Simulation summary

When BaSr4Ca in Amm2 is calculated with BEEF-vdW, the density of states within about 0.2 eV of the Fermi energy is 1.471 states/eV per atom.
When NbTe2 (niobium ditelluride) in Fmm2 is calculated with PBEsol+DMFT, the largest long-lived d-shell local moment in the paramagnetic state is 0.289 μ_B, the maximum instantaneous local moment of a d shell is 1.760 μ_B and the m*/m_band is 1.189.
In the lab, TiO2 (P42/mnm) shows a volume of 10.41 Å³/atom (diffraction). When alpha-PbO2-type titanium dioxide is calculated with GFN1-xTB (tight binding), the cell volume per atom is 9.2 Å³ per atom.
We ran DFT-r2SCAN on Sn4Ge3Si3 in Imm2 and found that its maximum distance from Si to its first-shell neighbors is 2.593 angstrom.
When NaSn2As2 in R-3m is calculated with revTPSS (remark: doubtful: it includes the strain energy of another functional's geometry), the formation energy is -0.31 eV per atom.
We ran HISS on AgAl2S4 in P-42m (+1% biaxial strain in the (001) plane) and found that its cell volume per atom is 22.2 Å³ per atom.
When Ge2Te5 in C2/m (+3.6% shear strain between [100] and [010]) is calculated with SevenNet-l3i5 (machine-learned potential), the energy relative to the unstrained structure is 0.822 meV per atom and the shearing stress is 0.230 GPa.
We ran SevenNet-0 (machine-learned potential) on Y3BiO7 in Cmcm and found that its G_Hill is 65.04 GPa, its polycrystalline Young's modulus (Hill) is 169.3 GPa, its ν_H is 0.302, its polycrystalline P-wave velocity is 6.082 km s⁻¹, its shear sound speed (polycrystalline) is 3.241 km s⁻¹ and its θ_D from the mean sound velocity is 443.9 K.
When Zn2GaMg in Pmma (uniaxial [001] strain of +1%) is calculated with MS-PBEl, the density of states within about 0.2 eV of the Fermi energy is 0.308 states/eV per atom.
We ran DFT-HSE06 on ordered Hg0.2Cd0.8S in I-4 and found that its formation energy is -0.64 eV per atom.
When P4SiSe8 in F-43m is calculated with DFT-HSE06, the computed smallest valence-to-conduction band gap at the same k-point is 1.567 eV.
Experiment gives In2O3 (cubic, Ia-3) an electron mass of 0.3 m_e. We ran DFT-r2SCAN on In2O3 in C2/m and found that its effective mass of electrons is 0.16 m_e.
When Ba2CdP2 in Cmc2_1 is calculated with DFT-r2SCAN, the cell volume per atom is 30.8 Å³ per atom.
When ScHfAs in P4/nmm (constrained to the ScHfSb lattice) is calculated with DFT-r2SCAN, the average nearest-neighbor distance is 2.963 angstrom and the mean bond length between the As site and its 9 nearest neighbours is 2.997 angstrom.
We ran PET-MAD-S 1.6 (machine-learned potential) on BaSrAu2Sn in Imm2 (Imm2 order with 47% unlike pairs) and found that its incompressibility is 46 GPa.
We ran SevenNet-0 (machine-learned potential) on NiPd3Au3Al in C222 (remark: doubtful: it relaxed to a cell whose proportions differ from the given one's by over 8%) and found that its G_Hill is 25.65 GPa, its polycrystalline Young's modulus (Hill) is 72.90 GPa, its maximum zone-centre phonon frequency ω_max of the modelled cell is 249.6 1/cm, its energy per atom referenced to the C2/c atomic arrangement is -9.213 meV per atom, its ν_H is 0.421 and its polycrystalline P-wave velocity is 3.777 km s⁻¹.